As measured, NiMnIn2O6 (P21/c) has an ordered moment of 3 μB (for Mn, 1.5 K, neutron powder diffraction) and an ordered moment of 2.17 μB (for Ni, 1.5 K, neutron powder diffraction). We ran HSE on NiMnIn2O6 in P21/c and found that its maximum absolute site-projected moment within Mn spheres is 2.73 Bohr magnetons and its maximum absolute site-projected moment within Ni spheres is 1.68 Bohr magnetons.

When Co2As2O7 in #1 is calculated with HSE, the maximum absolute site-projected moment within Co spheres is 2.64 Bohr magnetons.

We ran HSE on MnO(OH) in Pnma and found that its maximum absolute site-projected moment within Mn spheres is 3.31 Bohr magnetons.

When Ag3P2O8 in #14 is calculated with HSE, the maximum absolute site-projected moment within Ag spheres is 0.54 Bohr magnetons and the maximum absolute site-projected moment within O spheres is 0.14 Bohr magnetons.

We ran HSE on Mo2VFrO8 in #164 and found that its maximum absolute site-projected moment within V spheres is 1.50 Bohr magnetons.

We ran HSE on Ca3Ge3Mo2O12 in #230 and found that its maximum absolute site-projected moment within Mo spheres is 1.75 Bohr magnetons.

We ran HSE on AcGeIrO6 in #163 and found that its maximum absolute site-projected moment within Ir spheres is 0.91 Bohr magnetons and its maximum absolute site-projected moment within O spheres is 0.10 Bohr magnetons.

When Fe15O16 in P1 is calculated with HSE, the maximum absolute site-projected moment within Fe spheres is 3.98 Bohr magnetons and the maximum absolute site-projected moment within O spheres is 0.12 Bohr magnetons.

We ran HSE on distorted trirutile Ta2CrO6 and found that its maximum absolute site-projected moment within Cr spheres is 3.12 Bohr magnetons.

We ran HSE on xieite (Cr2FeO4) and found that its maximum absolute site-projected moment within Fe spheres is 3.47 Bohr magnetons and its maximum absolute site-projected moment within Cr spheres is 2.43 Bohr magnetons.

When MoMgF5 in #15 is calculated with HSE, the maximum absolute site-projected moment within Mo spheres is 1.71 Bohr magnetons.

We ran HSE on IrAlFeO6 in #163 and found that its maximum absolute site-projected moment within Fe spheres is 4.06 Bohr magnetons, its maximum absolute site-projected moment within Ir spheres is 1.13 Bohr magnetons and its maximum absolute site-projected moment within O spheres is 0.11 Bohr magnetons.

When V4Mn5O12 in #15 is calculated with HSE, the maximum absolute site-projected moment within Mn spheres is 4.03 Bohr magnetons and the maximum absolute site-projected moment within V spheres is 1.55 Bohr magnetons.

When Mo2ZnCuO8 in #1 is calculated with HSE, the maximum absolute site-projected moment within Cu spheres is 0.79 Bohr magnetons.

We ran HSE on CuH2P2O7 in #15 and found that its maximum absolute site-projected moment within Cu spheres is 0.78 Bohr magnetons.

We ran HSE on Na2CaPaF8 in I-4m2 and found that its maximum absolute site-projected moment within Pa spheres is 0.83 Bohr magnetons.